Simulation summary

According to RPBE, FeSi-type RuSi (+0.75% biaxial strain in the (110) plane) has an energy relative to the unstrained cell of 1.777 meV/atom and a mean in-plane stress, positive in tension of 2.845 GPa.

According to SevenNet-l3i5 (machine-learned potential), YLu2F9 (P-3m1) (+3% uniaxial strain along [11-20], other dimensions held) has an energy relative to the unstrained cell of 6.159 meV/atom and a uniaxial stress, positive in tension of 4.428 GPa.

At the PBEsol level, Na3Li3CdBr8 (C2/m) (+1.5% biaxial strain in the (100) plane, other dimensions held) shows an energy relative to the unstrained cell of 1.656 meV/atom and a mean in-plane stress, positive in tension of 0.690 GPa.

According to PBEsol, a sheet of LaI2 (+1.6% biaxial strain in its plane) has a work function of 3.90 eV.

In the lab, PbTiO3 (P4mm) at ambient pressure shows a volume of 12.63 Å³/atom (diffraction). According to PBEsol, cubic PbTiO3 (Pm-3m) (at 2.5 GPa) has a volume of 11.9 Å³ per atom.

According to PBEsol, CuBiO3 (R-3c) (at 6 GPa) has a volume of 12.4 Å³ per atom.

At the MACE-MPA-0 (machine-learned potential) level, Pd3Fe (Pmmn) shows an elastic Debye temperature of 298.2 K.

According to WC, ordered In0.75Al0.25P0.5As0.5 (Amm2) (Amm2 order with 42% unlike pairs) (remark: doubtful: it includes the strain energy of another functional's geometry) has an energy relative to the Pmm2 order of 5.910 meV/atom.